{"compound": "HgZn4Se4Te", "space_group": "Imm2, orthorhombic", "system": "+2.4% biaxial strain in the (001) plane, other dimensions held", "method": "PBEsol+D3", "harmonic mean of the directional hole effective masses [m_e]": 0.150, "strain energy [meV atom⁻¹]": 11.41, "mean in-plane normal stress in the tension-positive convention [GPa]": 2.905}
{"compound": "In2Ga2AlN5", "space_group": "C2221", "method": "DFT (PBE)", "volume per atom [Å3/atom]": 13.1}
{"compound": "BaSrZr2O6", "space_group": "Cmcm", "system": "+1.6% biaxial strain in the (001) plane, other dimensions held", "method": "r2SCAN meta-GGA", "strain energy [meV atom⁻¹]": 8.035, "mean in-plane normal stress in the tension-positive convention [GPa]": 5.741}
{"compound": "Fe3Co5", "space_group": "Pm", "method": "DFT (PBEsol)", "magnetization M [μB/atom]": 1.98}
{"compound": "TiNi (nickel titanium)", "space_group": "R-3m, rhombohedral", "system": "at 9 GPa", "method": "MEAM (force field)", "volume per atom [Å3/atom]": 12.8, "experimental value": "TiNi (P21/m) at ambient pressure: volume 13.64 Å³/atom (diffraction)"}
{"compound": "Sb2SSeI2", "space_group": "Pmn21, orthorhombic", "system": "+3.6% shear strain between [100] and [001]", "method": "HSE06@PBE", "theoretical band gap Eg [eV]": 2.09}
{"compound": "GeSi2N4", "space_group": "Pm", "system": "+2.4% biaxial strain in the (100) plane", "method": "DFT (PBE)", "lattice parameter a [Å]": 7.742, "lattice parameter b [Å]": 3.057, "unit cell dimension c [Å]": 8.001, "crystallographic density Dx [g/cm3]": 3.774, "avg. NN distance rNN [Å]": 1.774, "shortest N–X distance (X in the first shell) [Å]": 1.740}
{"compound": "ordered Sc0.5Al0.5N", "space_group": "P3m1, trigonal", "method": "GW (G0W0@PBEsol)", "theoretical band gap Eg [eV]": 4.27}
{"compound": "CdGeNBi", "space_group": "P3m1, trigonal", "method": "DFT (PBE)", "DOS within ~0.2 eV of EF [states/eV per atom]": 0.176, "avg. Fermi velocity vF [10⁵ m/s]": 3.530}
{"compound": "BaNiAlF7", "space_group": "C2/c", "method": "r2SCAN meta-GGA", "magnetization M [μB/atom]": 0.20}
{"compound": "CoTi2", "space_group": "Fm-3m, cubic", "method": "WC", "DOS within ~0.2 eV of EF [states/eV per atom]": 0.958}
{"compound": "VNbCB", "space_group": "R3m", "method": "r2SCAN+rVV10", "DOS within ~0.2 eV of EF [states/eV per atom]": 0.458, "avg. Fermi velocity vF [10⁵ m/s]": 3.921}
{"compound": "Fe2PtNi", "space_group": "P2/m, monoclinic", "method": "DFT (PBEsol)", "average nearest-neighbor distance at the 12-coordinate Pt site [Å]": 2.585}
{"compound": "KLaTi2O6", "space_group": "P4/mmm, tetragonal", "system": "-0.8% biaxial strain in the (001) plane", "method": "DFT (PBE)", "volume per atom [Å3/atom]": 12.1}
{"compound": "ordered GaSe0.5S0.5", "system": "2D slab", "method": "PBE+D3", "lowest zone-centre optic mode frequency (negative when imaginary) [cm^-1]": 64.20}
{"compound": "TiSn2Se6", "space_group": "R-3", "method": "rev-vdW-DF2", "volume per atom [Å3/atom]": 24.7}